With PET-OMAD-S (machine-learned potential), we obtain for LiPd₂As (lithium palladium arsenide) (space group Fm3̄m, no. 225) a lowest zone-center optical phonon frequency (negative if imaginary) of 99.26 1/cm.

With TPSS, we obtain for delta-molybdenum mononitride (space group P6₃mc, no. 186) an electronic density of states near the Fermi level (within about 0.4 eV) of 0.416 states/eV per atom.

Calculations on FePdB (iron palladium boride) (space group Ima2, no. 46) with GGA-PBEsol yield an electronic density of states near the Fermi level (within about 0.2 eV) of 0.674 states/eV per atom, a spin polarisation in the vicinity of the Fermi level of -43.06 % and a maximum local spin moment of 2.282 μ_B.

Calculations on ordered In₀.₆Ga₀.₂Al₀.₂N (space group R3m, no. 160) with BLYP (remark: doubtful: the gap is so narrow that the bands may be inverted) yield a conduction-band effective mass of 0.05 m_0.

Calculations on Al4TeSe2S (space group P3m1) with GW (G0W0 from PBE) yield a calculated lowest direct band-gap energy E_dir of 2.373 eV.

With GGA-PBEsol, we obtain for AgZn₂Sn intermetallic (space group F4̄3m, no. 216) an avg. Fermi velocity vF of 11.05 10⁵ m/s.

Calculations on Ta2O5 (space group I4/mmm) (at 2.5 GPa) with GGA-PBEsol yield a relative volume change of -1.624 %.

With MACE-MPA-0 (machine-learned potential), we obtain for Hf₂ZrTi₃N₆ (hafnium zirconium titanium nitride) (space group Cm, no. 8) (biaxial ε∥ = -2%, (001) plane) an atomic volume of 11 Å^3/atom.

With GGA-PBE, we obtain for Zn₄SbB₃O₁₀ (space group Cm, no. 8) ([100] axis strained uniaxially by +2%) a first-shell B bond distance (max.) of 1.397 Å and a mean transverse strain ε_trans of -0.623 %.

With r²SCAN, we obtain for CoAg₃ intermetallic (space group Pmmm, no. 47) an electronic density of states near the Fermi level (within about 0.2 eV) of 0.494 states/eV per atom, a spin polarisation in the vicinity of the Fermi level of -46.44 % and a maximum local spin moment of 2.077 μ_B.

With GGA-PBEsol, we obtain for ordered In₀.₅Al₀.₅As₀.₅Sb₀.₅ (space group Pmm2, no. 25) ([001] axis strained uniaxially by +1.2%) an atomic volume of 29 Å^3/atom.

With PBE+U, we obtain for Sr2Mg2CoF10 (space group C2/m) a magnetic moment per atom of 0.0 μB per atom.

When unstrained CdGeP2 (I-42d) is measured, the volume is 22.15 Å³/atom (diffraction). Calculations on cadmium germanium phosphide (space group R3m, no. 160) (biaxial ε∥ = -1.5%, (0001) plane) with GGA-PBEsol yield an atomic volume of 22 Å^3/atom.

With PET-OMat-S (machine-learned potential), we obtain for Sn₂Si₄C₃Ge₃ (space group Cm, no. 8) (biaxial ε∥ = +2.4%, (010) plane) an energy difference ΔE with respect to the unstrained lattice of 9.755 meV atom⁻¹ and an average of the two in-plane principal stresses (tension taken as positive) of 3.520 GPa.

Calculations on ordered InTe₀.₅S₀.₅ (space group Fmmm, no. 69) ([001] axis strained uniaxially by +1.6%) with PBE0 yield a calculated lowest direct band-gap energy E_dir of 0.995 eV.

Calculations on sinoite (disilicon dinitride oxide) (under 16 GPa pressure) with GW (G0W0 from PBE) yield a calculated lowest direct band-gap energy E_dir of 8.355 eV.

Calculations on CsKZnSe₂ (cesium potassium zinc selenide) (space group P4̄m2, no. 115) with GGA-PBEsol yield a ΔHf of -0.5 eV atom⁻¹.

Calculations on ZrSi₇C₈ (space group P3m1, no. 156) with PET-OMAD-S (machine-learned potential) yield an atomic volume of 11 Å^3/atom.

With PBE+D3(BJ), we obtain for VSn₃S₈ (vanadium tin sulfide) (space group P2/m, no. 10) a magnetic moment per atom of 0.1 μB per atom.

Calculations on Sr₂HfSnO₆ (strontium hafnium tin oxide) (space group Fm3̄m, no. 225) with HSE06+D3(BJ) yield a calculated lowest direct band-gap energy E_dir of 5.806 eV.

With GGA-PBEsol, we obtain for tetragonal tungsten disilicide ([100] axis strained uniaxially by -3%) an electronic density of states near the Fermi level (within about 0.2 eV) of 0.112 states/eV per atom, an energy difference ΔE with respect to the unstrained lattice of 15.83 meV atom⁻¹ and a uniaxial stress (+ tensile, − compressive) of -12.63 GPa.

Calculations on Mg₂CeLa intermetallic (space group Fm3̄m, no. 225) (biaxial ε∥ = +1%, (001) plane) with PET-OMat-S (machine-learned potential) yield an atomic volume of 30 Å^3/atom.

Calculations on ordered W₀.₇₅Mo₀.₂₅SeTe (space group Cm, no. 8) (biaxial ε∥ = -0.8%, (100) plane) with PBE+D3(BJ) yield a first-shell Mo bond distance (max.) of 2.698 Å and a strain perpendicular to the (100) plane of 0.361 %.

Calculations on LaBiFe2O6 (space group R3) with PET-OMat-S+D3(BJ) (machine-learned potential) yield a stiffness matrix element C44 of 65.95 GPa, a Poisson's ratio (Voigt–Reuss–Hill average) of 0.284, a speed of sound (longitudinal, polycrystalline) of 5.498 km/s, a transverse sound velocity vt of the polycrystalline aggregate of 3.022 km/s and a Debye temperature from elastic constants of 433.2 K.

Calculations on In₂SbBi (space group P4mm, no. 99) (under 6 GPa pressure) with vdW-DF2 yield an atomic volume of 30 Å^3/atom.

With r²SCAN, we obtain for Cu₄In₃ScO₈ (copper indium scandium oxide) (space group P2/m, no. 10) (remark: doubtful) a harmonic average of the effective mass of holes over crystal directions of 2.985 m_0.

Calculations on Pt₂Bi₃Sb (platinum bismuth antimonide) (space group P2₁, no. 4) with revTPSS (remark: doubtful: it includes the strain energy of another functional's geometry) yield a ΔHf of -0.3 eV atom⁻¹.

With WC, we obtain for ScZnAlC₂ (scandium zinc aluminum carbide) (space group P4̄m2, no. 115) a calculated lowest direct band-gap energy E_dir of 0.519 eV.

Calculations on a sheet of InSbSeTe2 (on the lattice of BiSbSeTe2) with MACE-MPA-0 (machine-learned potential) (remark: without LO-TO splitting) yield a highest phonon wavenumber at q = 0 (without LO–TO splitting) of 185 1/cm.

In the lab, unstrained CaIrO3 (post-perovskite, Cmcm) shows a band gap of 0.34 eV (resistivity). Calculations on CaIrO3 (space group Cmcm) (+0.8% biaxial strain in the (001) plane) with GGA-PBE yield a calculated electronic band gap of 0.0 eV.

Calculations on CuPt-ordered InGaSb2 (space group R3m) with r²SCAN yield an electronic density of states near the Fermi level (within about 0.2 eV) of 0.009 states/eV per atom.

With r²SCAN, we obtain for Ca3Pb (space group Pm-3m) (+2% biaxial strain in the (110) plane, other dimensions held) a mean NN distance of 3.569 Å, a distance from calcium to the closest atom in its first coordination shell of 3.569 Å and a first-shell Ca bond distance (max.) of 3.640 Å.